Simulation summary

Within LDA, SnSO4 (tin(II) sulfate) (space group Pnma, #62) (compare: mixture) is found to have a DFT-LDA atomic volume of 12.97 Å³/atom and an energy of formation ΔEf (DFT-LDA) of -1.678 eV atom⁻¹. Measurements on SnSO4 (Pnma) find a volume of 13.87 Å³/atom (diffraction) and a formation enthalpy of -887 kJ/mol.

Within LDA, TaFe3 (space group P63/mmc, #194) (compare: mixture) is found to have a DFT-LDA atomic volume of 11.51 Å³/atom, an energy of formation ΔEf (DFT-LDA) of -0.004 eV atom⁻¹ and a largest atomic magnetic moment in the local density approximation of 0.72 μB.

CaAuSb (space group P63mc) (compare: elements) was studied in LDA, where its DFT-LDA atomic volume equals 22.85 Å³/atom and its energy of formation ΔEf (DFT-LDA) equals -0.887 eV atom⁻¹. Experimentally, CaAuSb (P63/mmc) has a volume of 23.85 Å³/atom (diffraction).

Within LDA, AgAl4O7 (space group C2/m, #12) (compare: mixture) is found to have a DFT-LDA atomic volume of 10.10 Å³/atom and an energy of formation ΔEf (DFT-LDA) of -2.819 eV atom⁻¹.

Within LDA, La2N3H3 (space group C2/m, #12) (compare: mixture) is found to have a DFT-LDA atomic volume of 13.78 Å³/atom and an energy of formation ΔEf (DFT-LDA) of -1.046 eV atom⁻¹.

Within LDA, NbV3O10 (space group P21) (compare: mixture) is found to have a DFT-LDA atomic volume of 14.77 Å³/atom and an energy of formation ΔEf (DFT-LDA) of -2.650 eV atom⁻¹.

Within LDA, BaIrSi3 (space group I4mm, #107) (compare: mixture) is found to have a DFT-LDA atomic volume of 18.56 Å³/atom and an energy of formation ΔEf (DFT-LDA) of -0.634 eV atom⁻¹.

Within LDA, Fe4BAs2 (space group I4/mcm, #140) (compare: mixture) is found to have a DFT-LDA atomic volume of 10.68 Å³/atom, an energy of formation ΔEf (DFT-LDA) of -0.213 eV atom⁻¹ and a largest atomic magnetic moment in the local density approximation of 0.64 μB.

Hf4Pd7Zn4 (space group P-43m) (compare: mixture) was studied in LDA, where its DFT-LDA atomic volume equals 15.89 Å³/atom and its energy of formation ΔEf (DFT-LDA) equals -0.596 eV atom⁻¹.

SrB12O19 (space group Pmn21, #31) (compare: mixture) was studied in LDA, where its DFT-LDA atomic volume equals 7.58 Å³/atom and its energy of formation ΔEf (DFT-LDA) equals -2.823 eV atom⁻¹.

Sr3Y8CuF32 (space group Cm) (compare: mixture) was studied in LDA, where its DFT-LDA atomic volume equals 12.74 Å³/atom, its energy of formation ΔEf (DFT-LDA) equals -4.144 eV atom⁻¹ and its largest atomic magnetic moment in the local density approximation equals 0.67 μB.

La4CuSb4 (space group P-43m, #215) (compare: mixture) was studied in LDA, where its DFT-LDA atomic volume equals 29.70 Å³/atom and its energy of formation ΔEf (DFT-LDA) equals -1.104 eV atom⁻¹.

La3Cr2N6 (space group I4/mmm, #139) (compare: mixture) was studied in LDA, where its DFT-LDA atomic volume equals 12.73 Å³/atom, its energy of formation ΔEf (DFT-LDA) equals -1.362 eV atom⁻¹ and its largest atomic magnetic moment in the local density approximation equals 0.40 μB.

NiThN2 (space group I4/mcm, #140) (compare: mixture) was studied in LDA, where its DFT-LDA atomic volume equals 12.14 Å³/atom and its energy of formation ΔEf (DFT-LDA) equals -1.189 eV atom⁻¹.

Within LDA, Fe7Ni8Ge8 (space group F-43m) (compare: mixture) is found to have a DFT-LDA atomic volume of 13.60 Å³/atom, an energy of formation ΔEf (DFT-LDA) of 0.036 eV atom⁻¹ and a largest atomic magnetic moment in the local density approximation of 2.62 μB.

bixbyite aluminium oxide (compare: structure) was studied in LDA, where its DFT-LDA atomic volume equals 8.59 Å³/atom and its energy of formation ΔEf (DFT-LDA) equals -3.383 eV atom⁻¹. As measured, Al2O3 (R-3c) has a volume of 8.50 Å³/atom (diffraction). As measured, Al2O3 (phase not stated) has a formation enthalpy of -1676 kJ/mol (298 K).

Li2In (space group P6/mmm, #191) (compare: structure) was studied in LDA, where its DFT-LDA atomic volume equals 16.93 Å³/atom and its energy of formation ΔEf (DFT-LDA) equals -0.340 eV atom⁻¹.

Within LDA, Fe2P-type Pt2Ge (space group P-62m) (compare: structure) is found to have a DFT-LDA atomic volume of 14.92 Å³/atom and an energy of formation ΔEf (DFT-LDA) of -0.368 eV atom⁻¹.

CuNbSe2 (space group Pnnm) (compare: mixture) was studied in LDA, where its DFT-LDA atomic volume equals 17.71 Å³/atom and its energy of formation ΔEf (DFT-LDA) equals -0.656 eV atom⁻¹.

Within LDA, BeAl2SiO6 (space group Pna21, #33) (compare: mixture) is found to have a DFT-LDA atomic volume of 7.91 Å³/atom and an energy of formation ΔEf (DFT-LDA) of -3.268 eV atom⁻¹.

Hf2GeSi3 (space group Pmmn) (compare: mixture) was studied in LDA, where its DFT-LDA atomic volume equals 15.89 Å³/atom and its energy of formation ΔEf (DFT-LDA) equals -0.641 eV atom⁻¹.

SrY2Zr6N9 (space group C2/m) (compare: mixture) was studied in LDA, where its DFT-LDA atomic volume equals 12.49 Å³/atom and its energy of formation ΔEf (DFT-LDA) equals -2.026 eV atom⁻¹.

ZrRh3Au2 (space group P-3m1, #164) (compare: mixture) was studied in LDA, where its DFT-LDA atomic volume equals 15.25 Å³/atom and its energy of formation ΔEf (DFT-LDA) equals -0.446 eV atom⁻¹.

Within LDA, Pt3Rh6Se16 (space group P2/m) (compare: mixture) is found to have a DFT-LDA atomic volume of 19.07 Å³/atom and an energy of formation ΔEf (DFT-LDA) of -0.404 eV atom⁻¹.

CaZrSb2 (space group R-3m, #166) (compare: mixture) was studied in LDA, where its DFT-LDA atomic volume equals 26.22 Å³/atom and its energy of formation ΔEf (DFT-LDA) equals -0.877 eV atom⁻¹.

Mo3Sb (space group Pm-3n, #223) (compare: elements) was studied in LDA, where its DFT-LDA atomic volume equals 15.91 Å³/atom and its energy of formation ΔEf (DFT-LDA) equals 0.069 eV atom⁻¹.

Within LDA, BiZn2Ta3O12 (space group P-421m, #113) (compare: mixture) is found to have a DFT-LDA atomic volume of 11.47 Å³/atom and an energy of formation ΔEf (DFT-LDA) of -2.424 eV atom⁻¹.

Within LDA, Fe7Co11 (space group Cmmm) (compare: mixture) is found to have a DFT-LDA atomic volume of 10.44 Å³/atom, an energy of formation ΔEf (DFT-LDA) of 0.126 eV atom⁻¹ and a largest atomic magnetic moment in the local density approximation of 2.56 μB.

Gd2Ge2O7 (space group Fd-3m) (compare: structure) was studied in LDA, where its DFT-LDA atomic volume equals 11.02 Å³/atom, its energy of formation ΔEf (DFT-LDA) equals -2.932 eV atom⁻¹ and its largest atomic magnetic moment in the local density approximation equals 6.70 μB. When Gd2Ge2O7 (P1) is measured, the volume is 13.02 Å³/atom (diffraction).

Within LDA, MgNi2Ga (space group Fm-3m) (compare: mixture) is found to have a DFT-LDA atomic volume of 11.98 Å³/atom and an energy of formation ΔEf (DFT-LDA) of -0.364 eV atom⁻¹.

Within LDA, MoRe2B (space group Cmcm) (compare: mixture) is found to have a DFT-LDA atomic volume of 12.21 Å³/atom and an energy of formation ΔEf (DFT-LDA) of -0.275 eV atom⁻¹.

Ba3Cu4Si2 (space group Cmmm, #65) (compare: mixture) was studied in LDA, where its DFT-LDA atomic volume equals 23.05 Å³/atom and its energy of formation ΔEf (DFT-LDA) equals -0.131 eV atom⁻¹.